DFT results

With DFT (r2SCAN), we obtain for Au<sub>3</sub>Ag<sub>2</sub>Sn<sub>3</sub> (P6<sub>3</sub>/mcm) a volume of 21.6 Å³/atom.
Calculations on InGa<sub>5</sub>PAs<sub>5</sub> (P1) with DFT (r2SCAN) yield a volume of 23.2 Å³/atom.
Calculations on CrZn<sub>4</sub> (I4/m) with DFT (r2SCAN) yield a volume of 14.3 Å³/atom.
Calculations on Sn<sub>6</sub>CuAg<sub>5</sub> (R-3) with HSEsol yield a volume of 21.7 Å³/atom.
With PET-OMAD-S+D3(BJ) (machine-learned potential), we obtain for Li<sub>4</sub>BaBi<sub>2</sub> (C2/m) a volume of 23.5 Å³/atom.
With hybrid DFT (HSE06), we obtain for Ba<sub>2</sub>LaFeO<sub>6</sub> (Fm-3m) (remark: not the ground state) a volume of 14.7 Å³/atom.
Calculations on La<sub>4</sub>Y<sub>3</sub>AlO<sub>12</sub> (P-1) with DFT (r2SCAN) yield a volume of 14.2 Å³/atom.
With DFT (r2SCAN), we obtain for ZrTiN (Pmn2<sub>1</sub>) a volume of 14.2 Å³/atom.
Experimentally, VB (Cmcm) has a volume of 9.43 Å³/atom (diffraction). Calculations on VB (vanadium monoboride) (Pnma) with r2SCAN+SOC yield a volume of 9.0 Å³/atom.
Calculations on Ta<sub>2</sub>W<sub>6</sub>NbMo (Amm2) with SOGGA yield a volume of 16.0 Å³/atom.
Calculations on CuAgGaAlTe4 (C2) with DFT-PBEsol yield a volume of 28.3 Å³/atom.
Calculations on Ag<sub>6</sub>Cd<sub>2</sub>HgSn<sub>3</sub>S<sub>6</sub>Se<sub>6</sub> (P1) with PET-OMAD-S (machine-learned potential) yield a volume of 25.5 Å³/atom.
With DFT (r2SCAN), we obtain for Ca<sub>4</sub>GeS<sub>5</sub> (I4) a volume of 22.9 Å³/atom.
Calculations on Pt<sub>7</sub>ZnCu (P312) with DFT (r2SCAN) yield a volume of 14.7 Å³/atom.
Calculations on La<sub>8</sub>P<sub>4</sub>SeS<sub>2</sub> (C2/m) with hybrid DFT (HSE06) yield a volume of 28.5 Å³/atom.
With DFT (r2SCAN), we obtain for NiAl6 (P-1) a volume of 15.2 Å³/atom.
Calculations on Cs<sub>3</sub>KAc<sub>4</sub>Cl<sub>16</sub> (R-3m) with hybrid DFT (HSE06) yield a volume of 34.1 Å³/atom.
With SevenNet-0 (machine-learned potential), we obtain for InAlS2 (C2/m) a volume of 27.5 Å³/atom.
With DFT-PBEsol, we obtain for Mg3CdS4 (P-43m) a volume of 23.1 Å³/atom.
Calculations on FeNi<sub>5</sub> (P4/mmm) with DFT-PBEsol yield a volume of 10.5 Å³/atom.
With DFT-PBEsol, we obtain for YScC<sub>3</sub>N<sub>6</sub> (Cm) a volume of 11.6 Å³/atom.
With MACE-MPA-0 (machine-learned potential), we obtain for Sc<sub>6</sub>Ir<sub>5</sub> (Immm) a volume of 18.1 Å³/atom.
With AM05, we obtain for Li<sub>2</sub>NiCu<sub>9</sub> (P-3m1) a volume of 11.3 Å³/atom.
Calculations on KScRu<sub>2</sub>O<sub>6</sub> (Imm2) with SevenNet-l3i5 (machine-learned potential) yield a volume of 11.8 Å³/atom.
With DFT-PBEsol, we obtain for Ta<sub>3</sub>W<sub>5</sub> (R32) a volume of 16.6 Å³/atom.
In experiments on VNi2Ga (Fm-3m), the volume is 12.23 Å³/atom (diffraction). With PET-OMat-S (machine-learned potential), we obtain for L21 VNi<sub>2</sub>Ga a volume of 12.1 Å³/atom.
Calculations on BaAuZnGa<sub>2</sub> (I-4m2) with DFT-PBEsol yield a volume of 21.7 Å³/atom.
Experimentally, CrPt3 (Pm-3m) has a volume of 14.52 Å³/atom (diffraction). Calculations on CrPt<sub>3</sub> (P6<sub>3</sub>/mmc) with MACE-MPA-0 (machine-learned potential) yield a volume of 15.0 Å³/atom.
With DFT-PBEsol, we obtain for Sc6GeS5 (C2/m) a volume of 17.6 Å³/atom.
Calculations on Nb<sub>5</sub>WSn<sub>2</sub> (P-4m2) with PET-OMAD-S (machine-learned potential) yield a volume of 17.9 Å³/atom.
With rMS-RPBEl, we obtain for TlInCdGeSe4 (I222) a volume of 28.9 Å³/atom.
With DFT-PBEsol, we obtain for Zr<sub>2</sub>ZnSi (Amm2) a volume of 17.9 Å³/atom.